We ran DFT-PBEsol on cuprite Cu₂O and found that its Hill-averaged shear modulus GH is 5.65 GPa, its Hill-averaged Young's modulus is 16.72 GPa, its elastic stiffness coefficient c11 is 140.1 GPa, its elastic stiffness coefficient c12 is 125.2 GPa and its elastic stiffness coefficient c44 is 4.70 GPa. When Cu2O (Pn-3m) is measured, the shear modulus is 10.35 GPa (Cu2O type, Hill average from single-crystal elastic constants, ultrasonic pulse), the Young's modulus is 30.1 GPa, the C11 is 121 GPa (cuprite, simple cubic, quoted earlier experiment), the C12 is 100.3 GPa (pulse-echo) and the C44 is 10.9 GPa (4 K, ultrasonic pulse echo).
When PbGeO₄ (space group Cmmm) is calculated with SevenNet-0 (machine-learned potential), the Hill-averaged shear modulus GH is 61.02 GPa and the Hill-averaged Young's modulus is 160.2 GPa.
When beta-NaGaO₂ is calculated with SevenNet-0+D3(BJ) (machine-learned potential), the Hill-averaged shear modulus GH is 29.78 GPa, the Hill-averaged Young's modulus is 78.94 GPa, the Voigt-Reuss-Hill Poisson ratio ν_VRH is 0.325, the longitudinal wave speed cL in a polycrystal is 5.437 km s⁻¹, the speed of sound (shear waves, polycrystal) is 2.766 km s⁻¹ and the elastic-constant Debye temperature TD is 389.5 K.
We ran MACE-MPA-0 (machine-learned potential) on Cd₂Mg₂S₃Se (space group P3m1) and found that its Hill-averaged shear modulus GH is 15.84 GPa, its Hill-averaged Young's modulus is 42.92 GPa, its elastic stiffness coefficient c11 is 72.20 GPa, its elastic stiffness coefficient c12 is 43.83 GPa, its elastic stiffness coefficient c13 is 33.16 GPa and its elastic stiffness coefficient c33 is 78.61 GPa.
When CoNiSn (space group P3m1) is calculated with PET-OMat-S (machine-learned potential), the Hill-averaged shear modulus GH is 30.18 GPa, the Hill-averaged Young's modulus is 84.75 GPa, the elastic stiffness coefficient c11 is 236.9 GPa, the elastic stiffness coefficient c12 is 142.8 GPa, the elastic stiffness coefficient c13 is 69.31 GPa and the elastic stiffness coefficient c33 is 288.6 GPa.
We ran PET-OMat-S (machine-learned potential) on Mn₂CoPtNi₄ (space group Pmm2) and found that its Hill-averaged shear modulus GH is 89.08 GPa, its Hill-averaged Young's modulus is 226.0 GPa, its Voigt-Reuss-Hill Poisson ratio ν_VRH is 0.269, its longitudinal wave speed cL in a polycrystal is 5.194 km s⁻¹, its speed of sound (shear waves, polycrystal) is 2.921 km s⁻¹ and its elastic-constant Debye temperature TD is 423.8 K.
We ran DFT-PBEsol on cubic SrCl₂ and found that its Hill-averaged shear modulus GH is 14.86 GPa, its Hill-averaged Young's modulus is 39.46 GPa, its elastic stiffness coefficient c11 is 72.73 GPa, its elastic stiffness coefficient c12 is 20.82 GPa and its elastic stiffness coefficient c44 is 10.05 GPa. In experiments on it, the shear modulus is 14.34 GPa (fluorite, 300 K, Hill average of single-crystal constants, pulse ultrasonic elastic constants), the C11 is 68 GPa (fluorite, single crystal, 300 K, ultrasonic), the C12 is 16.4 GPa (195 K, ultrasonic pulse echo) and the C44 is 9.45 GPa (fluorite, single crystal, 300 K, ultrasonic).
When Al₃BSb₂As₂ (space group Pmm2) is calculated with SevenNet-l3i5 (machine-learned potential), the Hill-averaged shear modulus GH is 25.18 GPa, the Hill-averaged Young's modulus is 66.43 GPa, the Voigt-Reuss-Hill Poisson ratio ν_VRH is 0.319, the Vickers hardness (empirical model) is 3.803 GPa, the longitudinal wave speed cL in a polycrystal is 4.774 km s⁻¹ and the speed of sound (shear waves, polycrystal) is 2.462 km s⁻¹.